## Al3 C4 Hf2 in P6_3/mmc, no. 194
SevenNet-l3i5 (machine-learned potential) results
E_f: -0.57 eV atom⁻¹

## β-Ag2Te, +0.75% biaxial strain in the (001) plane
r2SCAN results
mean atomic volume: 23.2 Å^3/atom
experiment: unstrained Ag2Te (P21/c): volume 22.61 Å³/atom (diffraction)

## Bi3 Eu1 in P4/mmm, no. 123, on the lattice of EuSn3
r2SCAN results
average DOS within approximately ±0.4 eV of the Fermi level: 0.721 states/eV per atom
highest spin magnetic moment among all atomic sites: 6.844 μB

## B4 Co1 Fe1 Pt2 in Pm, no. 6
SevenNet-l3i5 (machine-learned potential) results
remark: doubtful: it relaxed to a cell whose proportions differ from the given one's by over 8%
incompressibility: 257 GPa

## Hf1 N3 Ti1 V1 in P3m1, no. 156, on the lattice of HfZrTiN3
PBEsol results
average DOS within approximately ±0.2 eV of the Fermi level: 0.556 states/eV per atom

## InAlPBi in R3m, -3% biaxial strain in the (0001) plane
PBEsol results
cell length a: 4.193 Å
cell length c: 21.47 Å
calculated density: 5.818 g/cc
average nearest-neighbor distance: 2.482 Å
shortest P nearest-neighbour distance: 2.357 Å
longest P–neighbour distance in the first coordination sphere: 2.561 Å

## tetragonal ZrO2, +2% biaxial strain in the (110) plane
rigid-ion Morse (force field) results
remark: doubtful
mean atomic volume: 11.4 Å^3/atom
experiment: unstrained ZrO2 (P42/nmc): volume 11.13 Å³/atom (diffraction)

## Hf2 O8 Si1 Zr1 in Pmm2, no. 25
GW (G0W0@PBE) results
theoretical energy gap: 3.11 eV

## O2 Sc2 Se1 in I4/mmm, no. 139
LDA results
theoretical smallest direct gap: 1.976 eV

## Au1 Ge2 Zn1 in Pmn2_1, no. 31
PET-OMAD-S (machine-learned potential) results
remark: doubtful: it relaxed to a cell whose proportions differ from the given one's by over 8%
E_f: 0.08 eV atom⁻¹

## Al2 Ta1 Ti1 in Pmmm, no. 47
PBEsol results
cell length a: 2.814 Å
length of lattice vector b: 4.062 Å
cell length c: 5.615 Å
calculated density: 7.317 g/cc
average nearest-neighbor distance: 2.798 Å

## Ge3 Si2 Sn1 in I-4m2, no. 119, -1.5% biaxial strain in the (001) plane
PBEsol results
strain energy: 4.404 meV atom⁻¹
avg. in-plane stress (+ = tension): -1.974 GPa

## Cd4 Ge1 S3 Te2 in I4mm, no. 107
TPSS results
theoretical energy gap: 0.00 eV

## Al1 Au2 Mg1 in P6_3/mmc, no. 194, -3% uniaxial strain along [0001], other dimensions held
PBE results
remark: doubtful
strain energy: 9.515 meV atom⁻¹

## ordered In0.5Ga0.5P in P3m1, no. 156, -4.5% biaxial strain in the (0001) plane, other dimensions held
PBEsol results
theoretical energy gap: 0.80 eV
experiment: unstrained In0.5Ga0.5P (alloy, F-43m): band gap 1.9 eV (295 K)

## Nb1 Se4 W1 in P-6m2, no. 187, +3.6% biaxial strain in the (0001) plane, other dimensions held
PBE+D3(BJ) results
average nearest-neighbor distance: 2.589 Å
shortest Se nearest-neighbour distance: 2.574 Å
longest Se–neighbour distance in the first coordination sphere: 2.604 Å